Simulation summary

HSE06 hybrid DFT run on Ag2O5Sr3 in Immm finished: atomic volume = 15.3 Å³ per atom
HSE06+D3 run on AgCuCdGeSe4 in I-4 finished: atomic volume = 23.8 Å³ per atom
r2SCAN meta-GGA run on CoMgNi in Amm2 finished: atomic volume = 13.0 Å³ per atom
r2SCAN meta-GGA run on CuGaTeS in I212121 finished: atomic volume = 22.7 Å³ per atom
r2SCANh run on brookite O2Ti finished: atomic volume = 10.6 Å³ per atom [experiment: volume = 10.72 Å³/atom (diffraction)]
r2SCAN meta-GGA run on Rb2C2O4 in Pbam finished: atomic volume = 16.1 Å³ per atom [experiment: volume = 16.09 Å³/atom (diffraction)]
r2SCAN meta-GGA run on RbAg3In2 in Cmcm finished: atomic volume = 26.4 Å³ per atom
r2SCAN meta-GGA run on IrSn2Th6 in P-62m finished: atomic volume = 29.4 Å³ per atom
r2SCAN meta-GGA run on Al4NaZn2 in Cmmm finished: atomic volume = 18.1 Å³ per atom
r2SCAN+rVV10 run on S6ScY3 in P21/m finished: atomic volume = 22.0 Å³ per atom
r2SCAN+U run on Ga2O4Zn in Imma finished: atomic volume = 10.3 Å³ per atom
r2SCAN+rVV10 run on AuGaSTe in Cc finished: atomic volume = 25.1 Å³ per atom
r2SCAN+rVV10 run on zinc-blende MgTe finished: atomic volume = 33.4 Å³ per atom [experiment: MgTe (P63mc): volume = 32.42 Å³/atom (diffraction)]
r2SCAN meta-GGA run on Mo2Si in I4/mcm finished: atomic volume = 14.4 Å³ per atom
r2SCAN meta-GGA run on Sc2(TeO3)3 in P21/c finished: atomic volume = 15.2 Å³ per atom [experiment: volume = 14.97 Å³/atom (298 K, diffraction)]
r2SCAN+U run on CoLiO4P in Cc finished: atomic volume = 12.0 Å³ per atom [experiment: CoLiO4P (Pnma): volume = 10.12 Å³/atom (298 K, diffraction)]
r2SCAN meta-GGA run on PoTi in P63/mmc finished: atomic volume = 26.2 Å³ per atom [experiment: volume = 22.66 Å³/atom (diffraction)]
HSEsol run on La2LiNbO6 in P21/c finished: atomic volume = 12.5 Å³ per atom
r2SCAN meta-GGA run on CaLaMnNbO6 in Pc finished: atomic volume = 12.8 Å³ per atom
r2SCAN meta-GGA run on BSb3Zr5 in P63/mcm finished: atomic volume = 20.1 Å³ per atom
r2SCAN+rVV10 run on Hg2CdSe3 in Cc finished: atomic volume = 28.8 Å³ per atom
r2SCAN meta-GGA run on Mo3N4Zr in Pm-3m finished: atomic volume = 10.8 Å³ per atom
r2SCANh run on Ca2NaO6Os in P21/c finished: atomic volume = 12.3 Å³ per atom
vdW-DF-cx run on Ga2Mg3Sr in P6/mmm finished: atomic volume = 24.1 Å³ per atom